DFT results

r2SCAN meta-GGA gives MoP (P6₃/mmc) a volume of 14.5 Å³ per atom. As measured, MoP (P-6m2) has a volume of 14.35 Å³/atom (diffraction). MACE-MPA-0 (machine-learned potential) predicts that GeSi₅N₈ (Pm) has a volume of 10.9 Å³ per atom. optB88-vdW predicts that MgCdHF₃ (Cmcm) has a volume of 12.6 Å³ per atom. GGA-PBEsol predicts that Sc₂YAlO₆ (R3) has a volume of 11.4 Å³ per atom. MACE-MPA-0+D3(BJ) (machine-learned potential) gives MgZn₃O₄ (P3m1) a volume of 12.1 Å³ per atom. PET-MAD-S 1.6 (machine-learned potential) gives Zr₃Mo₂N₅ (R3̄m) (-1.5% isotropic strain within the (0001) plane) a volume of 11.1 Å³ per atom. EAM (force field) gives gamma-MoNi₃ (remark: doubtful: it relaxed to a cell whose proportions differ from the given one's by over 8%) a volume of 12.0 Å³ per atom. Experiment gives MoNi3 (Pmmn) a volume of 11.90 Å³/atom (diffraction). GGA-PBE gives W₂TeO₉ (Cm) a volume of 15.2 Å³ per atom. SCAN predicts that KScZr₂O₆ (Pmm2) has a volume of 14.1 Å³ per atom. PET-MAD-S 1.6 (machine-learned potential) gives HfNi₆Ge₃Si₃ (P6̄m2) (-2.25% isotropic strain within the (0001) plane) a volume of 12.2 Å³ per atom. GGA-PBEsol predicts that wurtzite InAs (P6₃mc) (-0.5% isotropic strain within the (0001) plane) has a volume of 27.9 Å³ per atom. When unstrained InAs (F-43m) is measured, the volume is 27.79 Å³/atom (diffraction). MACE-MPA-0 (machine-learned potential) gives Ti₃Co₃GeSi₂ (P6̄2m) (+0.8% isotropic strain within the (0001) plane) a volume of 13.3 Å³ per atom. optB88-vdW predicts that alpha-As (under a pressure of 2 GPa, starting symmetry R3̄m) has a volume of 22.8 Å³ per atom. Experiment gives As (R-3m) at ambient pressure a volume of 21.52 Å³/atom (299 K, diffraction). PET-OMat-S (machine-learned potential) predicts that MgZnO₂ (P3m1) (+1% isotropic strain within the (0001) plane) has a volume of 12.4 Å³ per atom. WC predicts that wurtzite MgTe has a volume of 33.5 Å³ per atom. Measurements on it find a volume of 33.00 Å³/atom (diffraction). PET-MAD-S 1.6 (machine-learned potential) predicts that NbMo3N4 (P-6m2) has a volume of 10.2 Å³ per atom.